First-principles data

When Fe₃Pd in Immm is calculated with DFT (PBEsol) (remark: doubtful), the magnetocrystalline anisotropy per atom (positive favours an easy axis over an easy plane) is 0.015 meV/atom and the magnetocrystalline anisotropy energy density (positive for an easy axis) is 0.200 MJ/m³. When MoCu₃Co₂ in P6̄m2 is calculated with DFT (LDA) (remark: doubtful), the magnetocrystalline anisotropy per atom (positive favours an easy axis over an easy plane) is -0.148 meV/atom and the magnetocrystalline anisotropy energy density (positive for an easy axis) is -1.979 MJ/m³. When CoNi₃Se₄ in P4̄3m (-1% biaxial strain in the (110) plane) is calculated with DFT (PBEsol) (remark: doubtful: differences from other cells or methods may come from unequal k-meshes, smearings or other settings), the magnetocrystalline anisotropy per atom (positive favours an easy axis over an easy plane) is 0.000 meV/atom and the magnetocrystalline anisotropy energy density (positive for an easy axis) is 0.002 MJ/m³. When CoRhAu in P4/nmm is calculated with DFT (PBEsol) (remark: doubtful), the magnetocrystalline anisotropy per atom (positive favours an easy axis over an easy plane) is -0.022 meV/atom and the magnetocrystalline anisotropy energy density (positive for an easy axis) is -0.257 MJ/m³. We ran DFT (PBEsol) on manganese hexafluorotitanate (MnTiF₆) in Fm3̄m and found that its magnetocrystalline anisotropy per atom (positive favours an easy axis over an easy plane) is 0.000 meV/atom, its magnetocrystalline anisotropy energy density (positive for an easy axis) is 0.000 MJ/m³, its Poisson's ratio from the Hill-averaged bulk and shear moduli is 0.336, its polycrystalline P-wave velocity is 6.486 km/s, its polycrystalline transverse sound velocity is 3.223 km/s and its θ_D from elastic constants is 432.5 K. We ran DFT (PBEsol) on Fe₃PtNi₂ in P3m1 (on the lattice of Ru3PtNi2) (remark: doubtful) and found that its magnetocrystalline anisotropy per atom (positive favours an easy axis over an easy plane) is 0.079 meV/atom and its magnetocrystalline anisotropy energy density (positive for an easy axis) is 0.987 MJ/m³. We ran DFT (PBEsol) on Co2Pd2Pt in I4mm (on the lattice of Co2Pd2Ni) (remark: doubtful) and found that its magnetocrystalline anisotropy per atom (positive favours an easy axis over an easy plane) is 0.104 meV/atom and its magnetocrystalline anisotropy energy density (positive for an easy axis) is 1.368 MJ/m³. In experiments on unstrained CoPt (P4/mmm), the magnetic anisotropy constant is 4.9 MJ/m³. We ran DFT (LDA) on L10 CoPt in P4/mmm (+1.5% biaxial strain in the (001) plane) (remark: doubtful) and found that its magnetocrystalline anisotropy per atom (positive favours an easy axis over an easy plane) is 0.821 meV/atom and its magnetocrystalline anisotropy energy density (positive for an easy axis) is 10.31 MJ/m³.